Calculated properties

When the (010) surface of Zn15PdTe15 (Pmn21) is calculated with PET-MAD, on structures that it relaxed and DFT didn't (remark: on (010), S next to Pd and Zn, H to Pd), the dissociative adsorption energy of H₂S with fragments on neighboring sites, relaxed and evaluated with a machine-learned potential is -0.37 eV.
When cubic Ba₃Rh₄Zn₄ (I-43m, no. 217) is calculated with r2SCAN, the net magnetic moment μ is 0.00 μ_B/atom.
We ran r2SCAN on the (102) surface of Zn9C8H12Cl18 (C2) and found that its surface energy per unit area is 0.20 J/m^2.
When monoclinic Dy₅AsS₅ (C2/m, no. 12) is calculated with HSE06 (remark: 4f levels left out), the calculated bandgap energy is 0.00 eV.
Measurements on NbS2Cl2 (C2/m) find a band gap of 1.89 eV (single crystal, 298 K, indirect, optical absorption). We ran G0W0 from r2SCAN on monoclinic NbS₂Cl₂ (C2/m, no. 12) and found that its calculated QP gap at the G0W0 level is 2.73 eV.
We ran r2SCAN on the (031) surface plane of orthorhombic GeSClF (Pna2₁, no. 33) and found that its surface energy per unit area is 0.03 J/m^2.
We ran r2SCAN+U on monoclinic MnVO₄ (C2/c, no. 15) and found that its mean atomic volume is 12.2 Å³/atom.
When cubic AgAl₅S₈ (F-43m, no. 216) is calculated with r2SCAN, the bulk modulus K is 92 GPa.
We ran r2SCAN on rhombohedral Zr₅Pb₂B₈ (R-3m, no. 166) and found that its rigidity modulus is 79 GPa and its E-modulus is 193 GPa.
When NaLi2Sr8Cu2Si4Cl5 (R-3m) is calculated with r2SCAN+rVV10, with faces that a learned potential relaxed and DFT didn't, the E_f (5 nm NP, from slabs relaxed by MLIP, not DFT) is -1.144 eV per atom.
We ran r2SCAN on monoclinic OsIrSiP₇ (P2₁, no. 4) and found that its rigidity modulus is 118 GPa and its E-modulus is 286 GPa.
We ran PBE0 on orthorhombic CsNaLiAlO₃ (Ama2, no. 40) and found that its calculated lowest direct bandgap is 5.77 eV and its density ρ is 3.88 g/cm3.
When La2Ni2Al (Immm) is calculated with r2SCAN, the mean atomic volume is 20.9 Å³/atom.
We ran HSE06 on orthorhombic ordered In₁.₅Ga₀.₅O₃ (Pmmn, no. 59) and found that its calculated lowest direct bandgap is 2.81 eV and its calculated Eg^SOC is 2.71 eV.
We ran HSE06 on monoclinic TlMg₃In₅Te₁₂ (C2, no. 5) and found that its calculated bandgap energy is 1.65 eV.
Experimentally, CrSi (P213) has a volume of 12.33 Å³/atom (diffraction). When tetragonal CrSi (P4/nmm, no. 129) is calculated with PBEsol, the mean atomic volume is 11.5 Å³/atom.
We ran r2SCAN on rhombohedral Ti₂AgC (R-3m, no. 166) and found that its rigidity modulus is 66 GPa and its E-modulus is 169 GPa.
We ran r2SCAN+rVV10 on cubic SnAs₂ (Pa-3, no. 205) and found that its formation energy is -0.05 eV per atom.
When monoclinic CuAlF₆ (P2₁/c, no. 14) is calculated with r2SCAN+rVV10, the density ρ is 4.06 g/cm3, the energy relative to the most stable decomposition products is 14 meV per atom and the cohesive energy (E_coh) is 4.44 eV per atom.
As measured, RuSi (phase not stated) has a formation enthalpy of -84.098 kJ/mol. When RuSi (Pnma) is calculated with r2SCAN, the formation energy is -0.58 eV per atom.
When cubic LiLaCuAl (F-43m, no. 216) is calculated with r2SCAN, the mean atomic volume is 19.4 Å³/atom.
We ran r2SCAN on the (210) surface plane of D03 Ta₃W (Fm-3m, no. 225) and found that its work function φ is 4.11 eV.
When tetragonal La₂Bi₄Sn₆O₂₁ (I-42d, no. 122) is calculated with HSE06, the calculated Eg^SOC is 3.63 eV.
When Pd5PtSnSi2 (P212121) is calculated with r2SCAN, the rigidity modulus is 37 GPa and the E-modulus is 103 GPa.